Calculated properties

r2SCAN+rVV10 predicts that a (10-11) slab of In4RhNiTm3 (space group P-6) (spin polarisation off) has a surface energy per unit area of 1.5 J/m².
the Bethe-Salpeter equation (on r2SCAN's bands) gives cerussite (lead(II) carbonate) (space group Pnma) a BSE-calculated electron–hole binding energy of the lowest-lying spin-singlet exciton of 0.455 eV, an exciton singlet–triplet splitting of 102.7 meV, an energy difference ΔE between the first non-dark singlet state and the lowest singlet state of 0.000 meV and a splitting between the lowest singlet and the lowest bright exciton of 276 meV.
r2SCAN predicts that a (001) slab of thallium(I) tetrachlorogallate (space group Pnma) has a valence band maximum below the vacuum level of 8.0 eV.
the bands' velocities (r2SCAN, with PBEsol's spin-orbit correction) predicts that Zn3PtSr2 (space group Fmmm) has an unscreened free-carrier plasma energy (r2SCAN meta-GGA, any SOC correction included) of 4.28 eV.
Boltzmann equation in r2SCAN+rVV10, with Cd's mass set to 200.6 gives ordered Mg0.5Cd0.5Se0.5S0.5 (space group P3m1) (temperature: 300, mass of: Cd, mass: 200.6) an off-diagonal share of the phonon thermal conductivity at 300 K from r2SCAN Boltzmann transport with one atomic species assigned a different mass of 0.87 %, a four-phonon contribution to the total scattering rate of heat-carrying phonons at 300 K with one element's mass modified (BTE, r2SCAN) of 20.6 %, a κ-weighted median phonon MFP at 300 K with mass substitution on one element (Boltzmann transport, r2SCAN meta-GGA) of 29.7 nm, a r2SCAN phonon thermal conductivity in the a direction at 300 K from Boltzmann transport theory with one element's mass artificially altered of 8.84 W m⁻¹ K⁻¹, a κL along b at 300 K (r2SCAN, phonon BTE, modified mass for one element) of 8.84 W m⁻¹ K⁻¹ and a r²SCAN Boltzmann transport lattice thermal conductivity κ_lat along c at 300 K with an artificial mass for one element of 5.77 W m⁻¹ K⁻¹.
QSGW with the vertex gives ordered Ga0.875Al0.125Sb (space group F-43m) an Eg (QSGW with vertex corrections) of 1.06 eV.
derived from displacements and Berry phases for the dielectric response (r2SCAN+U) predicts that melilite-type V2CoK2O7 has a mean polar phonon frequency of 145 cm⁻¹.
r2SCAN+rVV10 gives a (001) slab of In3AgAs2Se2 (space group P-4m2) a valence band maximum below the vacuum level of 5.8 eV.
r2SCAN predicts that Nb4TlO5F (space group P4/mmm) has a Fermi velocity (RMS average) of 4.32 10⁵ m/s.
r2SCAN predicts that Cr2Ti2C3 (space group R-3m) has a heat of formation of -0.6 eV atom⁻¹.
HSE06+D3 predicts that CdSr2As2 (space group Cmc2_1) has a volume per atom of 27 Å³/atom. In the lab, it shows a volume of 28.52 Å³/atom (150 K, diffraction).
PBEsol predicts that HgBi2 (space group P-3m1) has a shear modulus G of 12 GPa and a Young's modulus of 32 GPa.
r2SCAN predicts that SnHfO4 (space group P2/c) has a heat of formation of -2.8 eV atom⁻¹.
HSE06 predicts that Cu3NdS3 (space group R-3) (remark: 4f levels left out) has a calculated smallest valence-to-conduction band separation at the same k-point of 2.37 eV and a calculated electronic band gap Eg with SOC included of 1.98 eV.
r2SCAN predicts that ScAuAl2 (space group Cmcm) has a net spin moment of 0.0 μB per atom.
r2SCANh gives GaCaLiN2 (space group P2_1/c) a heat of formation of -0.9 eV atom⁻¹.